First-principles data

At the HSE06 level, Ag1 Cu1 Sn1 (P-6m2, No. 187) shows a computed electronic band gap of 0.00 eV. At the HSE06 level, B1 Co3 Ti1 (Pm-3m, No. 221) shows a computed electronic band gap of 0.00 eV. According to HSE06, rhombohedral LaGaO3 (R-3c) has a computed electronic band gap of 5.47 eV. Measurements on LaGaO3 (orthorhombic perovskite, Pnma) find a band gap of 4.4 eV. At the r2SCAN+D3(BJ)-ATM level, Cd2Zn3S3Se2 (Imm2) shows a computed electronic band gap of 1.65 eV. According to DD-RSH-CAM, Lu2 O2 S1 (P-3m1, No. 164) has a computed electronic band gap of 4.88 eV. Measurements on Lu2 O2 S1 (P-3m1) find a band gap of 4.48 eV (powder, diffuse reflectance). According to WC, RbAu3S2 (P-3m1) has a computed electronic band gap of 2.08 eV. According to SG4, LuCuSnS3 (P21/m) has a computed electronic band gap of 0.94 eV. According to AM05, Ge1 I6 Rb1 Sb1 (P312, No. 149) has a computed electronic band gap of 2.27 eV. According to SCAN, TaRhPt2 (P4/mmm) has a computed electronic band gap of 0.00 eV. According to HISS, MgCd2Hg2Se5 (I-4m2) has a computed electronic band gap of 1.31 eV. According to HSE06, Cd2 Ra1 Sb2 (P-3m1, No. 164) has a computed electronic band gap of 0.45 eV. At the HISS level, NbCrC2 (P4/mmm) shows a computed electronic band gap of 0.00 eV. At the HSE06 level, C1 I1 La1 N2 (P21/m, No. 11) shows a computed electronic band gap of 3.17 eV. At the HSE06 level, wurtzite ZnTe (P63mc, No. 186) ([1-100]–[11-20] shear strain: +1.12%) shows a computed electronic band gap of 2.16 eV. Experiment gives ZnTe (P63mc) a band gap of 2.3 eV (nanostructure, micro-photoluminescence of single nanowires at room temperature). At the LDA level, Au4 Mn1 Zr1 (C2/m, No. 12) shows a computed electronic band gap of 0.00 eV. According to HSE06, V2Mo3 (R-3m) has a computed electronic band gap of 0.00 eV.